Calculated properties

Fe5 Mn2 Ni1 (Imm2, no. 44) was studied in DFT-PBEsol, where its density of states within about 0.2 eV of the Fermi energy equals 1.168 states/eV per atom, its spin polarization near the Fermi level equals 4.84 % and its largest on-site spin moment equals 1.649 μB.
Na2ScTiO4 (P2/m) (+2.4% biaxial strain in the (001) plane, other dimensions held) was studied in TASK, where its net spin moment equals 0.12 μB/atom.
Ge4 S1 Se1 Te2 (C2/m, no. 12) was studied in GLLB-SC, where its calculated lowest direct bandgap equals 0.546 eV.
Al5 Nb1 W2 (I4/mmm, no. 139) was studied in HSEsol, where its density of states within about 0.2 eV of the Fermi energy equals 0.385 states/eV per atom.
Ag3 Hf1 (P4/nmm, no. 129) was studied in WC, where its density of states within about 0.2 eV of the Fermi energy equals 0.453 states/eV per atom.
Within DFT-PBEsol, Co2 Mo1 Ni3 (P-6m2, no. 187) is found to have a calculated density of 9.490 g/cm3, a nearest-neighbor distance averaged over all atoms of 2.460 angstrom, a lattice parameter along the a axis of 2.548 angstrom, a lattice constant c of 12.13 angstrom and a mean distance d_avg of the 12 nearest atoms from the Ni site of 2.525 angstrom.
Within DFT-HSE06, Pd3InSn2 (P-6m2) (at 2 GPa) is found to have a density of states within about 0.2 eV of the Fermi energy of 0.296 states/eV per atom.
Within r2SCAN+rVV10, Au1 C1 Ni3 (Pm-3m, no. 221) is found to have a net spin moment of 0.19 μB/atom.
Ag6 Ca1 Sn2 (P4/mmm, no. 123) was studied in DFT (LDA), where its density of states within about 0.2 eV of the Fermi energy equals 0.240 states/eV per atom.
Within DFT (LDA), Al1 Ni12 Si3 (P4/mmm, no. 123) is found to have a formation energy of -0.53 eV/atom.
C17H15PO4 (P1) was studied in rVV10 (remark: doubtful: the cell isn't fully relaxed), where its calculated electronic band gap equals 2.80 eV.
As measured, O5 Ta2 (Pmmm) has a volume of 12.73 Å³/atom (diffraction). Within PET-OMat-S (machine-learned potential), O5 Ta2 (Pnma, no. 62) is found to have a V/N of 14.4 Å³ per atom.
1T-NbS2 (pressurized to 0.5 GPa) was studied in GFN1-xTB (tight binding), where its density of states within about 0.2 eV of the Fermi energy equals 1.096 states/eV per atom and its Fermi-surface average of v_F equals 2.114 10⁵ m/s.
Within LAK, Bi1 Ca2 O6 Sb1 (C2/m, no. 12) is found to have a calculated lowest direct bandgap of 3.617 eV.
Experiment gives Sn (I41/amd) a shear modulus of 20.8 GPa (polycrystal, rolled). Experiment gives Sn (β, I41/amd) a Young's modulus of 50 GPa. Within DFT-r2SCAN, bct Sn (I4/mmm, no. 139) is found to have a density of states within about 0.2 eV of the Fermi energy of 0.501 states/eV per atom, a Fermi-surface average of v_F of 16.07 10⁵ m/s, a VRH shear modulus G of 5.88 GPa, an E_VRH of 16.97 GPa, a second-order elastic constant C11 of 59.26 GPa and a second-order elastic constant C12 of 50.67 GPa.
Within DFT-PBEsol, Cd1 Cu2 Ge1 Te4 (I-4, no. 82) (-4.5% biaxial (001) strain at constant perpendicular cell length) is found to have an E_strain of 49.13 meV/atom and a half-trace of the in-plane stress tensor (compression negative) of -6.602 GPa.
Within DFT-PBEsol, Al3 Hf3 Pd2 (P-62m, no. 189) is found to have a V/N of 17.9 Å³ per atom.
Within MACE-MPA-0 (machine-learned potential), Cd2 Mg2 S7 Zn3 (Cm, no. 8) is found to have a VRH shear modulus G of 22.52 GPa, an E_VRH of 60.01 GPa, a ν_H of 0.332, a longitudinal sound speed in the polycrystalline material of 4.964 km s⁻¹, a transverse elastic wave velocity in the polycrystal of 2.488 km s⁻¹ and an elastic Debye temperature θ_D of 293.8 K.
Ca6 Si5 Sn1 Sr6 (P-6, no. 174) (+0.75% (0001) biaxial strain) was studied in vdW-DF3-opt2, where its V/N equals 30.5 Å³ per atom.
KMg4Bi3 (P4/mmm) was studied in DFT-PBEsol, where its formation energy equals -0.35 eV/atom.
Within rev-vdW-DF2, Hf1 Se4 V1 (P2_1/m, no. 11) (ISPIN = 1) is found to have a density of states within about 0.4 eV of the Fermi energy of 0.573 states/eV per atom and a total energy referenced to the ferromagnetically initialised calculation of 56.40 meV per V atom.
Au3 In1 Sb2 (Cmcm, no. 63) (+2% strain applied along the [100] axis) was studied in DFT-PBEsol (remark: doubtful: two programs disagree under PBEsol), where its refractive index n (λ = 193 nm) equals 0.963.
MoP2 (Cmc21) (at 9 GPa) was studied in rev-vdW-DF2, where its density of states within about 0.2 eV of the Fermi energy equals 0.163 states/eV per atom.
In the lab, NiS2 (Pa-3) shows a volume of 15.32 Å³/atom (295 K, diffraction). Within r2SCAN+D3(BJ), NiS2 (P63mc) is found to have a V/N of 16.1 Å³ per atom.